VFe14Ir in Cmmm, neutral Fe vacancy (site 3 of 6), 32-atom cell
functional: DFT-r2SCAN
remark: doubtful
density of states within about 0.4 eV of the Fermi level: 0.638 states/eV per atom
spin polarisation near the Fermi level: -45.87 %
net spin moment of the cell: 67.98 μB
largest spin moment on one atom: 2.890 μB

zirconium palladium nickel arsenide (Zr3PdNi3As4) in Pm, V(As)[0] (next to 2 Ni, 2 Pd and 3 Zr), supercell of 33 atoms
functional: HISS
density of states within about 0.4 eV of the Fermi level: 0.264 states/eV per atom

Cr-Ru-Co compound CrRu2Co in P4/mmm, Ru(Co)[0], supercell of 32 atoms
functional: MVS
remark: doubtful
density of states within about 0.4 eV of the Fermi level: 1.045 states/eV per atom
spin polarisation near the Fermi level: -20.19 %
net spin moment of the cell: 5.276 μB
largest spin moment on one atom: 2.922 μB

V2MoSi2 in P4/mbm
functional: DFT-r2SCAN
density of states within about 0.4 eV of the Fermi level: 0.740 states/eV per atom

FeNi2S4 in I41/amd, neutral S vacancy, 28-atom cell
functional: DFT-PBEsol
density of states within about 0.4 eV of the Fermi level: 0.598 states/eV per atom
spin polarisation near the Fermi level: -14.44 %
net spin moment of the cell: 3.081 μB
largest spin moment on one atom: 2.258 μB

Ca-Pd-Zn compound Ca2PdZn7 in P-4m2, V(Zn)[0] (site 5 of 5), supercell of 30 atoms
functional: DFT-PBEsol
density of states within about 0.4 eV of the Fermi level: 0.402 states/eV per atom

Au5In3 in Cmcm
functional: DFT-PBEsol
density of states within about 0.4 eV of the Fermi level: 0.331 states/eV per atom

W-Mo-Al compound WMo14Al in P4/mmm, V(Mo)[0] (site 3 of 5), supercell of 32 atoms
functional: HISS
density of states within about 0.4 eV of the Fermi level: 0.525 states/eV per atom

Ti-Ta-Mo-Al compound TiTaMoAl in P4mm
functional: DFT-PBEsol
density of states within about 0.4 eV of the Fermi level: 0.561 states/eV per atom

Zr-V-Sn compound ZrV6Sn4 in C2/m
functional: DFT-HSE06
density of states within about 0.4 eV of the Fermi level: 0.349 states/eV per atom

HfPdCuGa in F-43m
functional: r2SCAN+SOC
density of states within about 0.4 eV of the Fermi level: 0.351 states/eV per atom

L12 TaRh3 in Pm-3m, Y substituting for Ta, 1 in 8
functional: DFT-HSE06
density of states within about 0.4 eV of the Fermi level: 0.403 states/eV per atom

Hf-Ru-Fe compound Hf3Ru4Fe in P4/mmm, V(Fe)[0], supercell of 32 atoms
functional: DFT-PBEsol
density of states within about 0.4 eV of the Fermi level: 0.594 states/eV per atom
spin polarisation near the Fermi level: 12.97 %
net spin moment of the cell: 11.06 μB
largest spin moment on one atom: 3.090 μB

L12 Fe3Ga in Pm-3m
functional: r2SCAN+rVV10
density of states within about 0.4 eV of the Fermi level: 0.437 states/eV per atom
spin polarisation near the Fermi level: -45.70 %
largest spin moment on one atom: 2.584 μB
lab value: Fe3Ga (Fm-3m): ordered moment = 1.7 μB (for Fe)

CsCl-type ruthenium monoaluminide, substitutional vanadium impurity at the ruthenium site, 1-in-16 replacement
functional: DFT-HSE06
density of states within about 0.4 eV of the Fermi level: 0.445 states/eV per atom

HfNb4WC4 in P-1, neutral C vacancy (next to 2 Hf, 3 Nb and 1 W), 30-atom cell
functional: DFT-HSE06
density of states within about 0.4 eV of the Fermi level: 0.318 states/eV per atom

Sr-Ca-Pd-Sn compound SrCaPd4Sn2 in P-6m2, In(Sn), 1-in-8 replacement
functional: DFT-PBEsol
density of states within about 0.4 eV of the Fermi level: 0.481 states/eV per atom

nickel tin antimonide (Ni3Sn2Sb) in Cmcm
functional: DFT-PBEsol
density of states within about 0.4 eV of the Fermi level: 0.479 states/eV per atom
shear modulus (Hill average): 57.50 GPa
Young's modulus (Hill average): 150.5 GPa
Poisson's ratio (Hill average): 0.309
longitudinal speed of sound in a polycrystal: 4.846 km/s
transverse speed of sound in a polycrystal: 2.548 km/s

magnesium nickel phosphide (Mg3Ni4P4) in C2/m, Al(Ni), 1-in-12 replacement
functional: DFT-PBEsol
density of states within about 0.4 eV of the Fermi level: 0.376 states/eV per atom

strontium calcium gallium silicide (SrCaGaSi) in Amm2, La(Ca), 1-in-7 replacement
functional: DFT-PBEsol
remark: doubtful: it relaxed to a cell whose proportions differ from the given one's by over 8%
density of states within about 0.4 eV of the Fermi level: 0.474 states/eV per atom

Ta-Rh-Zn compound TaRhZn2 in Cmm2
functional: DFT (LDA)
density of states within about 0.4 eV of the Fermi level: 0.462 states/eV per atom

Ba-Au compound Ba2Au in I4/mmm, V(Au)[0], supercell of 27 atoms
functional: DFT-r2SCAN
density of states within about 0.4 eV of the Fermi level: 0.942 states/eV per atom

ZrTiNbN3 in C2/c, neutral Zr-on-Nb antisite, 36-atom cell
functional: vdW-DF2
density of states within about 0.4 eV of the Fermi level: 0.431 states/eV per atom

Ca-Au-Al-Ga compound Ca2Au10AlGa in P-4m2
functional: DFT (LDA)
density of states within about 0.4 eV of the Fermi level: 0.353 states/eV per atom

Ca-Au-Ag compound Ca4AuAg2 in R-3m, V(Ag)[0], supercell of 28 atoms
functional: DFT-PBEsol
density of states within about 0.4 eV of the Fermi level: 0.691 states/eV per atom

ordered Hf0.5Ti1.5C in P-3m1, V(Hf)[0], supercell of 36 atoms
functional: DFT-PBEsol
density of states within about 0.4 eV of the Fermi level: 0.832 states/eV per atom

vanadium tungsten aluminum carbide (V3WAl2C2) in P3m1
functional: DFT-PBEsol
density of states within about 0.4 eV of the Fermi level: 0.557 states/eV per atom

LaYIn6 in P4/mmm
functional: TM
density of states within about 0.4 eV of the Fermi level: 0.460 states/eV per atom

IPSrZr in R3m, Na(Sr), 1-in-7 replacement
functional: DFT-PBEsol
remark: doubtful: the average over energy may be far from the value at the Fermi level itself, and can even change the other way
density of states within about 0.4 eV of the Fermi level: 0.539 states/eV per atom

Sc-Ga compound Sc3Ga in Pm-3m, Si(Ga), x_Si = 12.5%
functional: DFT-PBEsol
density of states within about 0.4 eV of the Fermi level: 1.296 states/eV per atom

AlB2-type TaB2 in P6/mmm, P substituting for B, 1 in 16
functional: DFT-r2SCAN
density of states within about 0.4 eV of the Fermi level: 0.328 states/eV per atom

YB6 (yttrium hexaboride) in Pm-3m, Bi(Y), 1-in-8 replacement
functional: r2SCAN+SOC
density of states within about 0.4 eV of the Fermi level: 0.139 states/eV per atom